Task: estimate the DFT (r2SCAN) result for PdPt2NiSi4 (space group Pm, monoclinic) (P = 8 GPa).
Answer: volume per atom 14 Å3/atom

Task: estimate the DFT (PBEsol) result for In3Al5N8 (space group P3m1, trigonal).
Answer: volume per atom 12 Å3/atom

In the lab, ZnPd (P4/mmm) shows a volume of 14.06 Å³/atom (diffraction).
Q: What does DFT-LDA give for B2 ZnPd (space group Pm-3m, cubic)?
A: The volume per atom is 13 Å3/atom.

Task: estimate the DFT-LDA result for CuTaO3 (space group R-3c, rhombohedral).
Answer: volume per atom 11 Å3/atom